crystal  space group  case  functional  remark  result  measured
Hf4NiSi  #97  Pt incorporated on the Ni sublattice, 1 in 4  HSE06  doubtful: the average over energy may be far from the value at the Fermi level itself, and can even change the other way  DOS within ~0.4 eV of EF 0.746 states/eV per atom  -
Ti4CrGa3 (100) surface  #139  4.3 Å film  r2SCAN  -  avg. NN distance rNN 2.559 Å; vertical distance between the film's topmost and bottommost nuclei 2.647 Å; minimum distance between any two atoms 2.365 Å  -
TiP2O6F2  P-3  sheet, 1 layer  HSE06+D3  -  calculated energy gap 4.96 eV  -
Pd5AuCu2  #139  -  HSE06  -  DOS within ~0.4 eV of EF 0.571 states/eV per atom  -
tetragonal SrTiO3  I4/mcm  S substituting for O (6-fold site), 1 in 24  HSE06  -  calculated maximum gap around the Fermi energy 2.902 eV; calculated ε(lowest unoccupied) − ε(highest occupied) 2.902 eV  undoped SrTiO3 (I4/mcm): band gap = 3.2 eV (single crystal, 4.2 K, spectroscopic ellipsometry)
LaRhGa3  #107  -  PBEsol  without LO-TO splitting  ω_max(Γ) 241 cm-1  -
Sr3Ni  #182  -  LDA  doubtful: the average over energy may be far from the value at the Fermi level itself, and can even change the other way  DOS within ~0.4 eV of EF 0.660 states/eV per atom  -
Pd12In3Sb  #123  -  r2SCAN  -  lattice constant a 3.996 Å; unit-cell edge length c 16.07 Å  -
TiGa (001) surface  #141  14.4 Å film  r2SCAN  -  DOS within ~0.2 eV of EF 0.570 states/eV per atom  -
Au7Cd2Ag  #8  -  PET-MAD-S 1.6 (machine-learned potential)  -  formation energy per atom -0.12 eV/atom  -
Co2VSiGe  #63  -  PBEsol+SOC  -  DOS within ~0.4 eV of EF 1.029 states/eV per atom; maximum site-projected spin moment 0.786 Bohr magnetons; largest absolute orbital contribution to an atom's magnetic moment 0.004 Bohr magnetons  -
IrAl3  #194  Sb incorporated on the Ir sublattice, 12.5% Sb  PBEsol  -  DOS within ~0.4 eV of EF 0.277 states/eV per atom  -
Pt8PdCu2  #2  neutral Cu vacancy, 33-atom cell  HSE06  -  DOS within ~0.4 eV of EF 0.770 states/eV per atom  -
TiCrN (100) surface  #129  4.4 Å film  PET-OMat-S (machine-learned potential)  -  E_surf 2.86 J/m²  -
BaAu3Ge  #107  -  r²SCAN+SOC  doubtful: it includes the strain energy of another functional's geometry  formation energy per atom -0.56 eV/atom  -
VWTaC3  P3m1  (11-20) surface, 7.6 Å film  r2SCAN  -  DOS within ~0.2 eV of EF 0.424 states/eV per atom  -
PtPd2Te6  #164  -  optB88-vdW  -  DOS within ~0.4 eV of EF 0.491 states/eV per atom  -
Ag2SbAlTe4  #82  Zn incorporated on the Ag sublattice (site 2 of 2), 1 in 10  HSE06  doubtful: it includes the strain energy of another functional's geometry  ΔE_sub 0.30 eV  -
PbO  P212121  (001) surface, 13.0 Å film  HSE06  -  conduction band minimum below the vacuum level 2.46 eV  -
Mg8B31Ge  P1  -  HSE06  -  calculated maximum gap around the Fermi energy 0.452 eV; calculated ε(lowest unoccupied) − ε(highest occupied) 0.000 eV  -
Sr3RhIn3Sn2  #189  -  SevenNet-l3i5 (machine-learned potential)  -  volume per atom 28.4 A^3/atom  -
LaPrNi4In2  #12  -  PBEsol  -  net magnetization 0.25 Bohr magnetons per atom  -
ordered In0.25Ga0.75Te0.25Se0.75  #156  neutral In antisite on the Te site, 32-atom cell, from the pure elements  r²SCAN+D3(BJ)-ATM  doubtful  defect formation enthalpy ΔHf 2.47 eV  -
ordered Hf0.8Ti0.2S2  #164  Nb incorporated on the Ti sublattice, 1 in 4  HSE06+D3(BJ)  doubtful  calculated maximum gap around the Fermi energy 0.544 eV; net μ_spin per cell 1 Bohr magnetons; maximum site-projected spin moment 0.480 Bohr magnetons  -
Mg2Al2Se5  P-3m1  sheet, 1 layer  r²SCAN+D3(BJ)  -  cleavage energy Ecl 0.25 J/m²  -
calcium iodide (CaI2)  -  Se incorporated on the I sublattice in a sheet, 1 in 24  HISS  doubtful  conduction band minimum below the vacuum level 5.39 eV  -
V2Co2Zn  #127  neutral Co vacancy, 30-atom cell  r2SCAN  -  mean radial shift ⟨Δr⟩ of the defect's first neighbours (negative if inward) -0.057 Å; maximum host-atom displacement Δr_max 0.176 Å  -
Sc5Si2Sb  #69  -  HSE03  -  DOS within ~0.4 eV of EF 0.927 states/eV per atom  -
NdFe4Al8  #139  -  HSE06  -  DOS within ~0.4 eV of EF 0.320 states/eV per atom; spin polarisation near the Fermi level -25.93 %; maximum site-projected spin moment 2.968 Bohr magnetons  -
Sc4InAlN6  Pmm2  Pb substituting for In, 1 in 4  PBEsol  -  calculated maximum gap around the Fermi energy 0.654 eV; calculated ε(lowest unoccupied) − ε(highest occupied) 0.000 eV  -
MgCdZn2Te4  P3m1  (11-20) surface, 11.0 Å film  PBEsol  -  E_surf 0.25 J/m²  -
MnS6F2  #12  -  PBEsol+SOC  not the ground state; doubtful  directionally averaged hole effective mass (harmonic mean) 2.761 m0  -